First-principles data

nickel orthoarsenate (Ni3(AsO4)2) (Cmce); r2SCAN+DMFT at 600 K, paramagnetic; largest unscreened (instantaneous) local moment along one axis within DMFT: 1.91 Bohr magnetons; largest long-time local moment (z component, paramagnetic DMFT): 1.88 Bohr magnetons; paramagnetic DFT+DMFT gap: 4.38 eV
Ni2Mn (Cmmm); DFT (r2SCAN); ΔHf: -0.19 eV atom⁻¹
Bi2LuO4Br (P4/mmm); DFT (r2SCAN); mean atomic volume: 17.1 Å³/atom [expt.: volume 16.82 Å³/atom (diffraction)]
tetraarsenic trisulfide (As4S3) (Pnma); HSE06+D3; mean atomic volume: 24.3 Å³/atom [expt.: volume 26.28 Å³/atom (diffraction)]